Calculated properties

* φ-AgIn<sub>2</sub>, under biaxial strain of -2% in the (001) plane: PET-MAD-S 1.6 (machine-learned potential) mean atomic volume 22.1 Å³ per atom; vs experimental value: unstrained AgIn2 (I4/mcm): volume 22.17 Å³/atom (diffraction)
* HfMoWC<sub>2</sub> [R3m]: r2SCAN mean atomic volume 12.6 Å³ per atom
* L21 MnPd<sub>2</sub>In, +1.5% biaxial (001) strain at constant perpendicular cell length: HSE06 frequency of the lowest Γ-point optical mode (negative values denote imaginary frequencies) 94.13 cm⁻¹
* Al3GaO4 [P1], +2.4% uniaxial strain along [001], other dimensions held: PBEsol elastic strain energy 4.676 meV per atom, uniaxial tensile stress (negative in compression) 4.136 GPa